{"formula": "Na4AuBr2Cl", "sg": "P2/m", "xc": "r2SCAN+D4", "cell volume per atom [Å³ per atom]": 25}
{"formula": "HfScPdAu3", "sg": "Imm2", "xc": "r2SCAN+SOC", "cell volume per atom [Å³ per atom]": 18}
{"formula": "ReMn2Ga", "sg": "Fm-3m", "xc": "r2SCAN+rVV10", "remark": "doubtful: the cells may be in different spin or electronic states, so their differences needn't come from the stated change", "cell volume per atom [Å³ per atom]": 12}
{"formula": "chalcopyrite CdSnSb2", "case": "+1.2% biaxial strain in the (100) plane", "xc": "HSE06 hybrid DFT", "cell volume per atom [Å³ per atom]": 35}
{"formula": "Ru3InSi2", "sg": "P4/mmm", "xc": "r2SCAN meta-GGA", "cell volume per atom [Å³ per atom]": 14}
{"formula": "Mg3CaO4", "sg": "Pmmm", "xc": "rigid-ion Morse (force field)", "cell volume per atom [Å³ per atom]": 11}
{"formula": "LuSc3O6", "sg": "R-3", "xc": "DFT (PBEsol)", "cell volume per atom [Å³ per atom]": 13}
{"formula": "Si5C3Ge2", "sg": "I-4m2", "case": "+1.6% biaxial strain in the (001) plane", "xc": "GFN1-xTB (tight binding)", "cell volume per atom [Å³ per atom]": 15}
{"formula": "V4Mo", "sg": "R-3m", "case": "at 4 GPa", "xc": "PET-OMAD-S (machine-learned potential)", "cell volume per atom [Å³ per atom]": 13}
{"formula": "NiCoO2", "sg": "R-3m", "xc": "AM05", "cell volume per atom [Å³ per atom]": 9}
{"formula": "scheelite lutetium orthovanadate", "expt.": "LuVO4 (I41/amd): volume = 12.80 Å³/atom (298 K, diffraction)", "xc": "PET-OMat-S (machine-learned potential)", "cell volume per atom [Å³ per atom]": 12}
{"formula": "CdIn2GeSb3As", "sg": "Cm", "xc": "HSE06 hybrid DFT", "cell volume per atom [Å³ per atom]": 31}
{"formula": "Ta4CuPtAl4", "sg": "Amm2", "xc": "HSE12", "cell volume per atom [Å³ per atom]": 16}
{"formula": "Hf2SnS2Se4", "sg": "P3m1", "xc": "r2SCAN+D3(BJ)", "cell volume per atom [Å³ per atom]": 25}
{"formula": "TiNbWN3", "sg": "Cm", "xc": "DFT (PBEsol)", "cell volume per atom [Å³ per atom]": 10}
{"formula": "NiCuP2", "sg": "P-3m1", "xc": "DFT (PBEsol)", "cell volume per atom [Å³ per atom]": 13}